When CdHfN2 (P3m1, trigonal) is calculated with HSE, the calculated band gap is 2.16 eV.

We ran HSE on CdGa4Sb4Se (Cm, monoclinic) and found that its calculated Eg^dir is 0.74 eV, its calculated Eg (with SOC) is 0.57 eV, its volumetric mass density is 5.49 g/cm³ and its energy above the convex hull of competing phases is 28 meV/atom.

We ran r²SCAN on Ti8C4O3 (R-3m) and found that its enthalpy of formation is -1.75 eV per atom.

We ran r2SCAN+rVV10 on Bi13O20 (I23, cubic) and found that its volume per atom is 16.3 Å³/atom. In the lab, Bi13O20 (I23) shows a volume of 16.32 Å³/atom (diffraction).